Calculated properties

According to GGA-PBE, a sheet of MoTe2 (+2% uniaxial strain in its plane, at right angles to a shortest lattice vector, other dimensions held) has an average nearest-neighbor distance ⟨dNN⟩ of 2.758 Å, a z_max − z_min of the atomic positions of 4.129 Å, a shortest Mo nearest-neighbour distance of 2.715 Å and a maximum distance from Mo to its first-shell neighbors of 2.931 Å.

At the DFT-LDA level, HfTaSi4 in Pmma (on the lattice of TiTaSi4) shows a computed band gap of 0.00 eV.

According to RPBE, B2 ScRu has a DOS within ~0.2 eV of EF of 0.994 states/eV per atom, a mean carrier speed at the Fermi energy of 4.842 10⁵ m/s, a Voigt–Reuss–Hill shear modulus of 51.25 GPa, an E_VRH of 136.2 GPa, a C11 of 225.9 GPa and a C12 of 85.19 GPa. In experiments on it, the Young's modulus is 155 GPa (B2).

At the r²SCAN level, Hf2GeSiTe2 in P-4m2 (remark: doubtful: it relaxed to a cell whose proportions differ from the given one's by over 8%) shows a DOS within ~0.2 eV of EF of 0.219 states/eV per atom.

At the SevenNet-0 (machine-learned potential) level, cubic perovskite KNiF3 in Pm-3m shows a bulk elastic modulus of 70 GPa. Experiment gives it a bulk modulus of 85 GPa (from the measured elastic constants of Rousseau et al. 1974).

According to PET-OMat-S (machine-learned potential), ordered Ta0.5Nb0.5C in P-6m2 has a Voigt–Reuss–Hill shear modulus of 57.10 GPa and an E_VRH of 158.1 GPa.

At the r²SCAN level, Ru6Ge2Si in P-6 (-1% biaxial strain in the (0001) plane) shows a DOS within ~0.2 eV of EF of 0.717 states/eV per atom.

At the GW (G0W0 from PBE) level, TiPtS2Se2 in Pm shows a computed direct gap Eg,dir of 1.148 eV.

According to GGA-PBE, Sr2MgMoO6 in Fm-3m has a mass per unit volume of 5.139 g/cm^3, an average nearest-neighbor distance ⟨dNN⟩ of 2.116 Å, an a of 7.968 Å and an average nearest-neighbor distance at the 6-coordinate Mo site of 1.924 Å.

At the GGA-PBEsol level, ordered AlSb0.5P0.5 in R3m shows a computed band gap of 0.36 eV.

According to MACE-MPA-0+D3(BJ) (machine-learned potential), Mg2SnSiO6 in R3 has an E_form of -2.62 eV atom⁻¹.

At the GGA-PBEsol level, Fe2Ni in P-3m1 (+0.75% biaxial strain in the (10-10) plane) shows a c of 2.435 Å, a mass per unit volume of 8.536 g/cm^3, an average nearest-neighbor distance ⟨dNN⟩ of 2.410 Å, a shortest Ni nearest-neighbour distance of 2.433 Å, a maximum distance from Ni to its first-shell neighbors of 2.445 Å and a strain along the (10-10) plane normal of -0.624 %.

At the DFT-LDA level, CuNi3 in Pm-3m (at 8 GPa) (remark: doubtful) shows a net spin moment of 0.32 Bohr magnetons per atom.

According to DFT-LDA, CoAgAl2 in P4/mmm (spins alternating (001) planes) has a DOS within ~0.4 eV of EF of 0.423 states/eV per atom, a maximum atom-resolved spin moment of 0.415 μ_B and a ΔE vs. the FM-initialized calculation of -2.59 meV per Co atom.

According to GGA-PBE, SnSi2O6 in C2 (+1% uniaxial strain along [100]) has a computed direct gap Eg,dir of 3.406 eV.

According to PBE+D3(BJ), InGa3Se4 in P3m1 has an electron band mass of 0.09 m_0.